{"compound": "cubic SnBaO3", "space_group": "Pm-3m", "method": "PBE+D3(BJ)", "remark": "doubtful: the smearing may have much effect on the result", "polycrystalline Young's modulus (Hill) [GPa]": 220.1, "elastic modulus C11 [GPa]": 236.7, "elastic modulus C12 [GPa]": 62.17, "Poisson's ratio from the Hill-averaged bulk and shear moduli": 0.195, "polycrystalline P-wave velocity [km s⁻¹]": 5.958, "expt.": "Young's modulus 244 GPa (cubic, ceramic), Poisson's ratio 0.22 (cubic, ceramic), longitudinal speed of sound 6373 m/s (cubic, ceramic, ultrasonic pulse-echo)"}
{"compound": "GaSb-I", "method": "PBE+D4", "remark": "doubtful: the k-mesh, or the interpolation on it, may be too coarse", "polycrystalline Young's modulus (Hill) [GPa]": 70.31, "elastic modulus C11 [GPa]": 71.65, "elastic modulus C12 [GPa]": 32.17, "Poisson's ratio from the Hill-averaged bulk and shear moduli": 0.241, "polycrystalline P-wave velocity [km s⁻¹]": 3.860, "θD^el [K]": 243.6, "expt.": "Young's modulus 85 GPa (polycrystal, 298 K), C11 88.3 GPa (zincblende, 300 K), C12 40.4 GPa (single crystal, 298 K, adiabatic), Poisson's ratio 0.248 (isotropic average of measured elastic constants), longitudinal speed of sound 4.3 km/s, Debye temperature 269 K"}